Computed values

According to GW (G₀W₀@r2SCAN), Al2CaMg2N4 in Cm, #8 has a calculated smallest direct gap of 3.794 eV.
According to r²SCAN, InNi5 in P-62m, #189 has a magnetic moment of 0.37 μB/atom.
According to LDA+U, PdO2 in R-3m has a harmonic average of the effective mass of holes over crystal directions of 8.612 m_e.
At the r²SCAN level, ordered Ga0.5Al0.5N in Cm, #8 (+2.25% uniaxial strain parallel to [100]) shows a static dielectric constant of 9.1.
At the r²SCAN level, Cu4Mg2PtRu in I4/mmm, #139 shows a ΔEf of -0.13 eV atom⁻¹.
According to r²SCAN, CoTa3W2 in P4/mmm, #123 has a crystal density of 16.81 g/cm^3, an average nearest-neighbor distance of 2.733 Å, a length of lattice vector a of 3.193 Å, a length of lattice vector c of 9.392 Å and a mean bond length between the Co site and its 8 nearest neighbours of 2.701 Å.
At the LDA level, Pt2Si in P4/nmm (remark: doubtful: the average over energy may be far from the value at the Fermi level itself, and can even change the other way) shows a near-Fermi-level density of states (DOS, window half-width ≈ 0.2 eV) of 0.237 states/eV per atom.
According to HISS, K4TlF5 in I4 (on the lattice of Rb4TlF5) has a calculated smallest direct gap of 6.317 eV.
At the HSE06 level, Sc5Nb2O12 in C2/m (on the lattice of La5Nb2O12) (remark: doubtful: a missing or small moment may come from starting with too little spin, or none) shows a calculated bandgap energy of 0.00 eV.
At the r²SCAN level, As3Sc4Te in Cmmm, #65 shows a crystal density of 5.098 g/cm^3, an average nearest-neighbor distance of 2.735 Å, a length of lattice vector a of 7.906 Å, a b-axis lattice constant of 11.15 Å, a length of lattice vector c of 3.933 Å and a mean As–neighbor distance (6 nearest neighbors) of 2.754 Å.
In the lab, unstrained Cu (Fm-3m) shows a volume of 11.81 Å³/atom (diffraction). At the r²SCAN level, copper (-2% uniaxial strain parallel to [001]) shows a volume per atom of 11.4 Å3/atom.
At the r²SCAN level, AgLaSi in I41md, #109 (ε_biax = -2.4% in the (001) plane) (remark: without LO-TO splitting) shows a highest optical phonon frequency at Γ of 304 cm⁻¹.
According to GGA-PBEsol, ordered CdSe0.5Te0.5 in R-3m, #166 has a volume per atom of 24.6 Å3/atom.
At the r2SCAN-L level, Al2Si2Ti in P-3m1, #164 shows a near-Fermi-level density of states (DOS, window half-width ≈ 0.2 eV) of 0.343 states/eV per atom.
At the evGW0@r2SCAN level, ordered CdSe0.75S0.25 in P-43m, #215 shows a calculated bandgap energy of 1.55 eV.
At the HISS level, PbSnTe2 in R3m (+2.4% uniaxial strain along [1-100], other dimensions held) shows a lowest optical-branch frequency at the BZ center (negative for an imaginary mode) of 36.75 cm⁻¹.
According to HSEsol+SOC, dimolybdenum trioxide in R-3c, #167 has a volume per atom of 10.1 Å3/atom.
According to GGA-PBEsol, GaMgTiZn in Pmmm, #47 has a lowest optical-branch frequency at the BZ center (negative for an imaginary mode) of 128.7 cm⁻¹.
Experimentally, SnO2 (P42/mnm) has a band gap of 3.5 eV (n-type electrode). According to optB88-vdW, rutile tin(IV) oxide has a calculated smallest direct gap of 0.418 eV.
At the WC level, IrMoRhV in Pmmm, #47 shows a near-Fermi-level density of states (DOS, window half-width ≈ 0.2 eV) of 0.864 states/eV per atom and an average band velocity magnitude at EF of 5.024 10⁵ m/s.
According to PET-OMat-S (machine-learned potential), SSe4Sn6Te in P3m1, #156 has a volume per atom of 28.3 Å3/atom.
In experiments on unstrained Cu0.75Ni0.25 (alloy, Fm-3m), the resistivity is 30.6 μΩ cm (polycrystal, 293 K, annealed, nominal composition). According to GGA-PBEsol, Cu3Ni in P63/mmc (on the lattice of Cu3Al) has a resistivity ρ at 300 K of 4.7 uOhm cm.
At the OFR2 level, AlB2-type WB2 in P6/mmm shows a near-Fermi-level density of states (DOS, window half-width ≈ 0.2 eV) of 0.463 states/eV per atom and an average band velocity magnitude at EF of 7.176 10⁵ m/s.
According to r2SCAN+D3(BJ), tantalum(IV) fluoride in I4/mmm, #139 (ε_biax = -2% in the (001) plane) has a volume per atom of 12.4 Å3/atom.